Simulation summary

1. SrBaO2 (P-6m2, hexagonal), -2% uniaxial deformation along [11-20]: PET-MAD-S 1.6 (machine-learned potential) volume 18.6 Å³ per atom
2. Ni3Pt2CoSi6 (P4mm, tetragonal), -1% uniaxial deformation along [110]: MACE-MPA-0 (machine-learned potential) volume 12.6 Å³ per atom
3. SiO2 (P6322, hexagonal): MACE-MPA-0 (machine-learned potential) volume 16.3 Å³ per atom; vs measured: SiO2 (P3121): volume = 12.58 Å³/atom (diffraction)
4. WV3Ta2 (R-3m, rhombohedral): GGA-PBEsol volume 15.2 Å³ per atom
5. Fe4ZnGa3 (R-3m), -2.4% uniaxial strain along [1-100]: GGA-PBEsol volume 11.6 Å³ per atom
6. Ti15Ru (Pm-3m): GGA-PBEsol volume 16.2 Å³ per atom
7. HfCe2N2S2 (I4/mmm, tetragonal): GGA-PBEsol volume 17.5 Å³ per atom
8. InNi2La2 (P4/mbm, tetragonal), (100) plane strained biaxially by +3.6%: GGA-PBEsol volume 22.2 Å³ per atom
9. atokite (SnPd3), (001) plane strained biaxially by -2%: PET-OMat-S (machine-learned potential) volume 16.2 Å³ per atom; vs measured: unstrained SnPd3 (Pm-3m): volume = 15.61 Å³/atom (diffraction)
10. Pb3MgS4 (R-3m, rhombohedral): SevenNet-l3i5 (machine-learned potential) volume 24.7 Å³ per atom
11. Ag3PO4 (P-43n, cubic), (001) plane strained biaxially by +1.5%: GGA-PBEsol volume 13.4 Å³ per atom; vs measured: unstrained Ag3PO4 (P-43n): volume = 13.68 Å³/atom (diffraction)
12. Al5NiAgRh (P3m1, trigonal), at p = 6 GPa: r2SCAN meta-GGA volume 14.5 Å³ per atom
13. Al6CoRh5 (Cmmm, orthorhombic): r2SCAN meta-GGA volume 12.9 Å³ per atom
14. TaNb3As4Se4 (C2), at 2.5 GPa: GGA-PBEsol volume 18.0 Å³ per atom
15. Rb2Sn2SbBi (P3m1, trigonal): HSE06 hybrid DFT volume 40.1 Å³ per atom
16. In2TeS (Ima2, orthorhombic), (001) plane strained biaxially by +1.2%: GGA-PBEsol volume 28.2 Å³ per atom
17. C8H6F3NO (P-1), at 1.5 GPa: r²SCAN+D3(BJ) volume 8.8 Å³ per atom; vs measured: C8H6F3NO (P-1) at ambient pressure: volume = 10.30 Å³/atom (150 K, diffraction)
18. GaCuV2 (Ama2, orthorhombic): GGA-PBEsol volume 13.2 Å³ per atom
19. CdZnMg4O6 (C2, monoclinic), -1% uniaxial deformation along [010]: GGA-PBEsol volume 10.1 Å³ per atom
20. K3BBi2 (C2/c, monoclinic): HSE06 hybrid DFT volume 39.4 Å³ per atom
21. MoHf4Ge3 (I4/mcm, tetragonal): PET-MAD-S 1.6 (machine-learned potential) volume 17.8 Å³ per atom
22. In2Ga2Te5Se (P1, triclinic): HSE06 hybrid DFT volume 33.3 Å³ per atom
23. Sc2C (P-3m1, trigonal), at p = 16 GPa: DFT-LDA volume 14.7 Å³ per atom
24. Ti4Rh4Bi3As (P-43m): r2SCAN meta-GGA volume 19.3 Å³ per atom